Crystal  Space group  System  Method  Remark  Result  measured
GaInSc₄N₆  Pmm2, orthorhombic  neutral Sc vacancy (VSc) (site 4 of 4), supercell size: 24 atoms  HSE06  doubtful: the moment doesn't fit the electron count, so bands are partly filled on this k-mesh  calculated largest E_g near the Fermi energy 1.620 eV; calculated gap between the highest occupied and lowest unoccupied levels 0.000 eV; net spin magnetisation per cell 0.500 Bohr magnetons; largest local magnetic moment (spin contribution) 0.298 Bohr magnetons  -
TlKI₂  R3̄m, rhombohedral  Pb incorporated on the Tl sublattice (PbTl), 1 in every 7 substituted  HSE06+SOC  doubtful: a hybrid seldom loses a moment, so this one has probably kept a false state from its start  calculated largest E_g near the Fermi energy 2.156 eV; calculated gap between the highest occupied and lowest unoccupied levels 0.951 eV; net spin magnetisation per cell 0.062 Bohr magnetons; largest local magnetic moment (spin contribution) 0.002 Bohr magnetons  -
Pb2SnS2Se  P1  -  HSE12s  -  calculated largest E_g near the Fermi energy 0.224 eV; calculated gap between the highest occupied and lowest unoccupied levels 0.224 eV  -
MnScCsBr₆  P312, trigonal  Cl incorporated on the Br sublattice (ClBr), 5.56% Cl-doped  PBEsol  -  calculated largest E_g near the Fermi energy 1.987 eV; calculated gap between the highest occupied and lowest unoccupied levels 1.987 eV  -
antifluorite Mg₂Ge  -  -  mBEEF  -  calculated largest E_g near the Fermi energy 0.503 eV; calculated gap between the highest occupied and lowest unoccupied levels 0.503 eV  band gap = 0.54 eV (antifluorite, 298 K, indirect)
KMgAuSe2  P2/c  neutral K vacancy, 30-atom cell  PBEsol  doubtful: it relaxed to a cell whose proportions differ from the given one's by over 8%  calculated largest E_g near the Fermi energy 2.086 eV; calculated gap between the highest occupied and lowest unoccupied levels 0.000 eV  -
Cd₂PbTe₃  P1, triclinic  -  HSE06  -  calculated largest E_g near the Fermi energy 1.524 eV; calculated gap between the highest occupied and lowest unoccupied levels 1.524 eV  -
Cs2Na3LiAs2  Pm  -  HSE06  -  calculated largest E_g near the Fermi energy 0.852 eV; calculated gap between the highest occupied and lowest unoccupied levels 0.852 eV  -
chalcopyrite As2GeZn  I-42d  Br-on-As substitution, 1 out of 16  evGW0@PBEsol  -  calculated largest E_g near the Fermi energy 0.588 eV; calculated gap between the highest occupied and lowest unoccupied levels 0.588 eV  undoped As2GeZn (chalcopyrite, I-42d): band gap = 1.15 eV (300 K)
HfSnS2Se2  C2  As substituting for S (3-fold site), 1 in 8  HSE06  -  calculated largest E_g near the Fermi energy 0.290 eV; calculated gap between the highest occupied and lowest unoccupied levels 0.000 eV  -
ordered Sn₀.₁₂₅Ge₀.₆₂₅Si₀.₂₅  Pmm2, orthorhombic  -  HSE06  -  calculated largest E_g near the Fermi energy 0.533 eV; calculated gap between the highest occupied and lowest unoccupied levels 0.533 eV  -
Sn₂ZrS₅Se  Cm, monoclinic  Te incorporated on the S sublattice (TeS) (site 2 of 5), 1 in every 15 substituted  HLE17  -  calculated largest E_g near the Fermi energy 0.754 eV; calculated gap between the highest occupied and lowest unoccupied levels 0.754 eV  -
YMnGeO5  P-1  neutral Mn-on-Ge antisite, 32-atom cell  HSE06  -  calculated largest E_g near the Fermi energy 2.080 eV; calculated gap between the highest occupied and lowest unoccupied levels 2.080 eV; net spin magnetisation per cell 5 Bohr magnetons; largest local magnetic moment (spin contribution) 3.453 Bohr magnetons  -
SnCaO₃  R3̄, rhombohedral  Lu incorporated on the Ca sublattice (LuCa), 12.5% Lu-doped  mBJ  -  calculated largest E_g near the Fermi energy 4.657 eV; calculated gap between the highest occupied and lowest unoccupied levels 0.000 eV  undoped SnCaO3 (R-3): band gap = 4.4 eV (powder, optical absorption)
Pb4SeTe3  Pmmm  -  vdW-DF2  -  calculated largest E_g near the Fermi energy 0.430 eV; calculated gap between the highest occupied and lowest unoccupied levels 0.430 eV  -
B₄PAs₂Sb  Pmm2, orthorhombic  neutral B vacancy (VB) (next to 2 As and 2 P), supercell size: 64 atoms  PBEsol  -  calculated largest E_g near the Fermi energy 0.356 eV; calculated gap between the highest occupied and lowest unoccupied levels 0.000 eV  -
Al₃Sr₃Ge₂SbO₁₄  P321, trigonal  Ag incorporated on the Sr sublattice (AgSr), 1 in every 6 substituted  RS-DDH  -  calculated largest E_g near the Fermi energy 3.717 eV; calculated gap between the highest occupied and lowest unoccupied levels 2.796 eV; net spin magnetisation per cell 1 Bohr magnetons; largest local magnetic moment (spin contribution) 0.479 Bohr magnetons  -
PNO  I212121  -  HSE06  -  calculated largest E_g near the Fermi energy 6.805 eV; calculated gap between the highest occupied and lowest unoccupied levels 6.805 eV  -
ZnK₂Te₂  C2/c, monoclinic  neutral K vacancy (VK), supercell size: 30 atoms  r2SCAN  -  calculated largest E_g near the Fermi energy 2.443 eV; calculated gap between the highest occupied and lowest unoccupied levels 0.000 eV  undoped ZnK2Te2 (Ibam): band gap = 3.0 eV (powder, optical)
SiS2  P21/c  Pb substituting for Si, 1 in 12  DD-r²SCANH  -  calculated largest E_g near the Fermi energy 3.342 eV; calculated gap between the highest occupied and lowest unoccupied levels 3.342 eV  -
tetragonal TiZn₂O₄  -  Sc incorporated on the Ti sublattice (ScTi), 1 in every 4 substituted  DSH  doubtful: a hybrid seldom loses a moment, so this one has probably kept a false state from its start  calculated largest E_g near the Fermi energy 4.003 eV; calculated gap between the highest occupied and lowest unoccupied levels 0.000 eV; net spin magnetisation per cell 0.000 Bohr magnetons; largest local magnetic moment (spin contribution) 0.233 Bohr magnetons  undoped TiZn2O4 (cubic inverse spinel, Fd-3m): optical gap = 3.56 eV (direct Tauc plot, phase assigned within multiphase powder, diffuse reflectance Tauc plot)
WCu₂O₅  C2/m, monoclinic  -  HSE12  doubtful  calculated largest E_g near the Fermi energy 3.912 eV  -
Ta₂TiMgO₈  C2, monoclinic  neutral O vacancy (VO) (next to 2 Ta and 1 Ti), supercell size: 48 atoms  r²SCAN+D3(BJ)  doubtful: the cell isn't fully relaxed  calculated largest E_g near the Fermi energy 2.441 eV; calculated gap between the highest occupied and lowest unoccupied levels 0.823 eV  -
CdHgGeSe4  I-4  neutral Cd-on-Hg antisite, 35-atom cell  B3LYP  -  calculated largest E_g near the Fermi energy 1.918 eV; calculated gap between the highest occupied and lowest unoccupied levels 1.918 eV  -
ZrGeO₄  I4₁/a, tetragonal  Zn incorporated on the Zr sublattice (ZnZr), 1 in every 8 substituted  HSE06  -  calculated largest E_g near the Fermi energy 4.931 eV; calculated gap between the highest occupied and lowest unoccupied levels 0.110 eV; net spin magnetisation per cell 2 Bohr magnetons; largest local magnetic moment (spin contribution) 0.250 Bohr magnetons  -
PtS  P42/mmc  Nb substituting for Pt, 1 in 16  HSE06  doubtful: the moment doesn't fit the electron count, so bands are partly filled on this k-mesh  calculated largest E_g near the Fermi energy 0.482 eV; calculated gap between the highest occupied and lowest unoccupied levels 0.000 eV; net spin magnetisation per cell 2 Bohr magnetons; largest local magnetic moment (spin contribution) 1.242 Bohr magnetons  undoped PtS (P42/mmc): band gap = 0.64 eV (thermal gap)
GaBa  R3̄m, rhombohedral  -  HISS  doubtful  calculated largest E_g near the Fermi energy 0.309 eV; calculated gap between the highest occupied and lowest unoccupied levels 0.309 eV  -
Zn₂RbCsP₂  P3̄m1, trigonal  -  DD-r²SCANH  -  calculated largest E_g near the Fermi energy 1.502 eV; calculated gap between the highest occupied and lowest unoccupied levels 1.502 eV  -
Mo₂InRbO₈  P3̄m1, trigonal  -  LDA  -  calculated largest E_g near the Fermi energy 3.995 eV; calculated gap between the highest occupied and lowest unoccupied levels 3.995 eV  -
Cu4Zn2Sn2SeS7  Cm  middle pair  HSE06  -  calculated largest E_g near the Fermi energy 1.228 eV; calculated gap between the highest occupied and lowest unoccupied levels 1.228 eV  -
Zn₆S₃SeTe₂  Cm, monoclinic  -  HSE06  -  calculated largest E_g near the Fermi energy 1.877 eV; calculated gap between the highest occupied and lowest unoccupied levels 1.877 eV  -
Y2Cu2O5  Pnma  Au substituting for Cu (4-fold site), 1 in 8  HSE06  -  calculated largest E_g near the Fermi energy 2.225 eV; calculated gap between the highest occupied and lowest unoccupied levels 0.073 eV  -